Simulation summary

Ca8Cu3Ag (space group P422) was studied in PET-MAD-S 1.6 (machine-learned potential), where its volume per atom equals 29.3 A^3/atom.
Within DFT (PBEsol), potassium lanthanum sulfide (space group R-3m, #166) is found to have a volume per atom of 28.2 A^3/atom. In experiments on KLaS2 (R-3m), the volume is 28.79 Å³/atom (300 K, diffraction).